B2 CoGa (space group Pm-3m), uniaxial ε_[110] = -3.6%, ε_⊥ = 0 by PET-OMAD-S (machine-learned potential) (remark: without LO-TO splitting) → ω_max(Γ) 281 cm-1
rhombohedral Cu2PBr (space group R3m) by SevenNet-l3i5 (machine-learned potential) → E_f 0.02 eV atom⁻¹
Y3TaO7 (space group Cmcm), at 16 GPa by HSE06@PBE → calculated VBM–CBM gap 5.36 eV
cubic zirconium nitride fluoride (space group F-43m), -0.5% axial strain in the [001] direction by GW (G0W0@PBE) → calculated VBM–CBM gap 4.41 eV
orthorhombic AgNiHfF7 (space group Cmcm) by PBE+U → E_f -3.00 eV atom⁻¹
rutile SnO2 (space group P42/mnm) by rigid-ion Morse (force field) → elastic constant C44 125.4 GPa, Voigt-Reuss-Hill Poisson ratio ν_VRH 0.269 [measured: C44 = 103.7 GPa (single crystal), Poisson's ratio = 0.291 (polycrystal, 293 K)]
orthorhombic Zr3N2O3 (space group Cmc21) by WC → E_f -2.86 eV atom⁻¹
Fe5Si3 (space group P63/mcm), -2.4% biaxial strain in the (0001) plane by DFT (PBEsol) → unit-cell edge length a 6.458 Å, unit-cell parameter c 4.695 Å, calculated density 7.119 g/cm3, average nearest-neighbour interatomic distance 2.253 Å, shortest Si nearest-neighbour distance 2.238 Å, maximum first-shell Si–neighbour separation r_max 2.692 Å [measured: unstrained Fe5Si3 (Mn5Si3 type, P63/mcm): a = 6.755, c = 4.717 Å, density = 6.46 g/cm³]
trigonal MgNi2O3 (space group P-3m1), -1% biaxial strain parallel to (0001) by PET-OMat-S (machine-learned potential) → atomic volume 9.3 Å3/atom
monoclinic AuCo4Al5 (space group Cm) by SCAN → D(E) averaged from about 0.2 eV below to about 0.2 eV above E_F 0.442 states/eV per atom, spin polarisation of the electronic states near the Fermi level -22.16 %, largest local magnetic moment (spin contribution) 1.418 μB
A15 vanadium-gallium, ferromagnetic by DFT (r2SCAN) (remark: doubtful) → atomic volume 13.5 Å3/atom
CdIn (space group P-6m2) by DFT (PBE) → E_f 0.04 eV atom⁻¹